First-principles data

Ga4Se3S (space group No. 12) was studied in MACE-MPA-0+D3(BJ) (machine-learned potential) (remark: without LO-TO splitting), where its highest-frequency Γ mode without LO–TO splitting equals 311 cm^-1. As measured, Ga4Se3S (alloy, P-6m2) has a highest zone-centre phonon of 324.9 cm⁻¹ (300 K, Raman scattering).